compound & symmetry & method & remark & result & experiment \\
\hline
Ge$_{2}$O$_{8}$TaY & I-4m2 & MACE-MPA-0 (machine-learned potential) & - & Hill shear modulus 75.60 GPa; polycrystalline Young's modulus (Hill) 199.7 GPa; C$_{11}$ 309.2 GPa; C$_{12}$ 74.41 GPa; C$_{13}$ 131.6 GPa; C$_{33}$ 418.4 GPa & - \\
cubic O$_{3}$SnSr & - & r²SCAN+D3(BJ) & - & Hill shear modulus 105.3 GPa; polycrystalline Young's modulus (Hill) 262.9 GPa; C$_{11}$ 335.6 GPa; C$_{12}$ 93.38 GPa; C$_{44}$ 95.92 GPa; ν$_{VRH}$ 0.248 & - \\
AuInPdPt & Pmm2 & PET-MAD-S 1.6 (machine-learned potential) & - & Hill shear modulus 45.56 GPa; polycrystalline Young's modulus (Hill) 123.2 GPa; ν$_{VRH}$ 0.352; longitudinal acoustic velocity (polycrystalline average) 3.642 km/s; polycrystalline transverse sound velocity 1.740 km/s; θ$_{D}$ from elastic constants 226.9 K & - \\
As$_{6}$Ga$_{5}$In & P31m & GGA-PBEsol & - & Hill shear modulus 38.84 GPa; polycrystalline Young's modulus (Hill) 97.66 GPa; C$_{11}$ 123.8 GPa; C$_{12}$ 44.71 GPa; C$_{13}$ 30.19 GPa & - \\
Fe$_{2}$NiPt & Pmmm & EAM (force field) & - & Hill shear modulus 42.68 GPa; polycrystalline Young's modulus (Hill) 118.0 GPa & - \\
SnSi2Ge3 & I-4m2 & GGA-PBE & - & Hill shear modulus 44.71 GPa; polycrystalline Young's modulus (Hill) 108.6 GPa; C$_{11}$ 130.0 GPa; C$_{12}$ 18.48 GPa; C$_{13}$ 41.04 GPa; C$_{33}$ 109.3 GPa & - \\
Cd$_{3}$GaPt$_{2}$ & Pn-3m & PET-OMAD-S (machine-learned potential) & - & Hill shear modulus 11.46 GPa; polycrystalline Young's modulus (Hill) 33.10 GPa; ω$_{max}$(Γ) of the simulation cell 178.5 cm⁻¹; ν$_{VRH}$ 0.445; longitudinal acoustic velocity (polycrystalline average) 3.256 km/s; polycrystalline transverse sound velocity 1.028 km/s & - \\
Ge$_{3}$N$_{3}$P$_{5}$Sn$_{3}$ & P-6 & MACE-MPA-0 (machine-learned potential) & doubtful: it relaxed to a cell whose proportions differ from the given one's by over 8% & Hill shear modulus 12.33 GPa; polycrystalline Young's modulus (Hill) 33.39 GPa; C$_{11}$ 55.85 GPa; C$_{12}$ 38.20 GPa; C$_{13}$ 24.48 GPa; C$_{33}$ 58.02 GPa & - \\
Mn2AuAl & Pmmm & PET-OMat-S (machine-learned potential) & - & Hill shear modulus 55.39 GPa; polycrystalline Young's modulus (Hill) 140.2 GPa; ν$_{VRH}$ 0.266; longitudinal acoustic velocity (polycrystalline average) 4.310 km/s; polycrystalline transverse sound velocity 2.436 km/s; θ$_{D}$ from elastic constants 328.2 K & - \\
Ge$_{3}$N$_{8}$Si$_{3}$ & R-3m & GGA-PBEsol & - & Hill shear modulus 205.1 GPa; polycrystalline Young's modulus (Hill) 490.0 GPa; C$_{11}$ 583.9 GPa; C$_{12}$ 129.2 GPa & - \\
Ni$_{2}$Pd & P-3m1 & MACE-MPA-0 (machine-learned potential) & - & Hill shear modulus 78.94 GPa; polycrystalline Young's modulus (Hill) 207.8 GPa; C$_{11}$ 312.3 GPa; C$_{12}$ 138.0 GPa; C$_{13}$ 116.5 GPa; C$_{33}$ 330.2 GPa & - \\
B4As3N & P-43m & GFN1-xTB (tight binding) & - & Hill shear modulus 148.8 GPa; polycrystalline Young's modulus (Hill) 351.4 GPa; alloy formation enthalpy from the F-43m parent compounds BAs and BN 403.0 meV per atom; ν$_{VRH}$ 0.181; calculated Vickers hardness (empirical relation) 22.46 GPa; longitudinal acoustic velocity (polycrystalline average) 8.575 km/s & - \\
Co$_{6}$Ge$_{4}$MgSi$_{2}$ & P-6m2 & PET-OMat-S (machine-learned potential) & - & Hill shear modulus 84.13 GPa; polycrystalline Young's modulus (Hill) 214.9 GPa; ω$_{max}$(Γ) of the simulation cell 395.0 cm⁻¹ & - \\
N$_{3}$Nb$_{2}$Ta$_{4}$ & C2/m & PET-OMAD-S (machine-learned potential) & - & Hill shear modulus 117.8 GPa; polycrystalline Young's modulus (Hill) 306.1 GPa; ω$_{max}$(Γ) of the simulation cell 606.0 cm⁻¹; alloy formation enthalpy from the P-31m parent compounds Nb$_{2}$N and Ta$_{2}$N -7.775 meV per atom; ν$_{VRH}$ 0.300; longitudinal acoustic velocity (polycrystalline average) 5.550 km/s & - \\
CrMo$_{3}$N$_{4}$ & P-3m1 & SevenNet-l3i5 (machine-learned potential) & - & Hill shear modulus 55.08 GPa; polycrystalline Young's modulus (Hill) 156.9 GPa; C$_{11}$ 471.6 GPa; C$_{12}$ 281.6 GPa; C$_{13}$ 243.7 GPa; C$_{33}$ 664.4 GPa & - \\
BaCd$_{2}$Na$_{4}$Sb$_{4}$Sr & Pm & GGA-PBEsol & - & Hill shear modulus 14.65 GPa; polycrystalline Young's modulus (Hill) 37.95 GPa; ω$_{max}$(Γ) of the simulation cell 187.6 cm⁻¹; alloy formation enthalpy from the Pmc21 parent compounds Na$_{2}$SrCdSb$_{2}$ and Na$_{2}$BaCdSb$_{2}$ 1.189 meV per atom; ν$_{VRH}$ 0.295; longitudinal acoustic velocity (polycrystalline average) 3.236 km/s & - \\
ZnCdTe2 & P-4m2 & PET-OMat-S (machine-learned potential) & - & Hill shear modulus 17.12 GPa; polycrystalline Young's modulus (Hill) 44.67 GPa; alloy formation enthalpy from the F-43m parent compounds CdTe and ZnTe 9.596 meV per atom; ν$_{VRH}$ 0.304; longitudinal acoustic velocity (polycrystalline average) 3.335 km/s; polycrystalline transverse sound velocity 1.768 km/s & - \\
O$_{4}$SiSn & Cmmm & r²SCAN & - & Hill shear modulus 140.6 GPa; polycrystalline Young's modulus (Hill) 357.3 GPa & - \\
GaIn$_{3}$N$_{4}$ & Pm & GGA-PBE & doubtful & Hill shear modulus 59.91 GPa; polycrystalline Young's modulus (Hill) 155.7 GPa; ν$_{VRH}$ 0.300; calculated Vickers hardness (empirical relation) 9.047 GPa; longitudinal acoustic velocity (polycrystalline average) 5.662 km/s; polycrystalline transverse sound velocity 3.029 km/s & - \\
AlCu$_{2}$InO$_{4}$ & C2/m & GGA-PBEsol & - & Hill shear modulus 54.07 GPa; polycrystalline Young's modulus (Hill) 145.6 GPa; ν$_{VRH}$ 0.346; longitudinal acoustic velocity (polycrystalline average) 6.244 km/s; polycrystalline transverse sound velocity 3.030 km/s & - \\
NbTa$_{5}$W$_{6}$ & Cm & PET-OMat-S (machine-learned potential) & - & Hill shear modulus 70.99 GPa; polycrystalline Young's modulus (Hill) 193.4 GPa; ω$_{max}$(Γ) of the simulation cell 230.6 cm⁻¹; alloy formation enthalpy from the Amm2 parent compounds NbW and TaW -4.355 meV per atom & - \\
CdHgTe2 & P-4m2 & AM05 & doubtful & Hill shear modulus 10.35 GPa; polycrystalline Young's modulus (Hill) 28.50 GPa; ν$_{VRH}$ 0.377; longitudinal acoustic velocity (polycrystalline average) 2.786 km/s; polycrystalline transverse sound velocity 1.237 km/s; θ$_{D}$ from elastic constants 127.2 K & - \\
GaInSe$_{2}$ & R3m & PET-MAD-S 1.6+D3(BJ) (machine-learned potential) & - & Hill shear modulus 17.88 GPa; polycrystalline Young's modulus (Hill) 44.96 GPa; C$_{11}$ 81.71 GPa; C$_{12}$ 23.51 GPa; C$_{13}$ 12.58 GPa; C$_{33}$ 38.76 GPa & - \\
Si$_{4}$Sn$_{3}$ & R3m & PET-OMAD-S (machine-learned potential) & - & Hill shear modulus 21.44 GPa; polycrystalline Young's modulus (Hill) 57.29 GPa; C$_{11}$ 87.98 GPa; C$_{12}$ 37.94 GPa; C$_{13}$ 41.26 GPa; C$_{33}$ 111.7 GPa & - \\
GaAlBi2 & P3m1 & GGA-PBEsol & - & Hill shear modulus 21.48 GPa; polycrystalline Young's modulus (Hill) 55.16 GPa; C$_{11}$ 73.93 GPa; C$_{12}$ 31.33 GPa; C$_{13}$ 21.32 GPa; C$_{33}$ 87.96 GPa & - \\
BHfNTi & R3m & PET-OMat-S (machine-learned potential) & - & Hill shear modulus 116.5 GPa; polycrystalline Young's modulus (Hill) 294.9 GPa; C$_{11}$ 338.0 GPa; C$_{12}$ 150.3 GPa; C$_{13}$ 134.0 GPa; C$_{33}$ 372.3 GPa & - \\
Al$_{2}$Cd & Immm & MACE-MPA-0 (machine-learned potential) & doubtful: it relaxed to a cell whose proportions differ from the given one's by over 8% & Hill shear modulus 10.03 GPa; polycrystalline Young's modulus (Hill) 28.37 GPa; ν$_{VRH}$ 0.414; longitudinal acoustic velocity (polycrystalline average) 3.785 km/s; polycrystalline transverse sound velocity 1.446 km/s; θ$_{D}$ from elastic constants 182.4 K & - \\
rock-salt SeSn & Fm-3m & LDA & doubtful: the result may have an error that comes from the set-up or the analysis & Hill shear modulus 34.66 GPa; polycrystalline Young's modulus (Hill) 87.65 GPa; ν$_{VRH}$ 0.264; longitudinal acoustic velocity (polycrystalline average) 4.102 km/s; polycrystalline transverse sound velocity 2.322 km/s; θ$_{D}$ from elastic constants 261.1 K & SeSn (Pnma): shear modulus = 9.7 GPa (ultrasonic pulse echo), transverse speed of sound = 1250 m/s (ultrasonic pulse echo), Debye temperature = 189 K (polycrystal, calorimetric, T^3 term of the low-temperature heat capacity); SeSn (α, Pnma): Young's modulus = 39 GPa, Poisson's ratio = 0.22, longitudinal speed of sound = 2717 m/s \\
ZrTa3Si2Ge2 & Fmmm & PET-OMAD-S (machine-learned potential) & - & Hill shear modulus 56.77 GPa; polycrystalline Young's modulus (Hill) 152.7 GPa; ω$_{max}$(Γ) of the simulation cell 350.2 cm⁻¹ & - \\
FePd & P6$_{3}$/mmc & MEAM (force field) & - & Hill shear modulus 44.15 GPa; polycrystalline Young's modulus (Hill) 121.9 GPa; C$_{11}$ 282.9 GPa; C$_{12}$ 165.3 GPa; C$_{13}$ 119.2 GPa; C$_{33}$ 202.8 GPa & - \\
Mg$_{3}$S$_{3}$SeZn & Pm-3m & SevenNet-l3i5 (machine-learned potential) & - & Hill shear modulus 37.92 GPa; polycrystalline Young's modulus (Hill) 96.65 GPa; C$_{11}$ 113.6 GPa; C$_{12}$ 50.35 GPa; C$_{44}$ 42.80 GPa & - \\
cubic perovskite CsF$_{3}$Hg & Pm-3m & GGA-PBE & - & Hill shear modulus 16.61 GPa; polycrystalline Young's modulus (Hill) 44.79 GPa; C$_{11}$ 80.56 GPa; C$_{12}$ 33.71 GPa; C$_{44}$ 13.15 GPa & - \\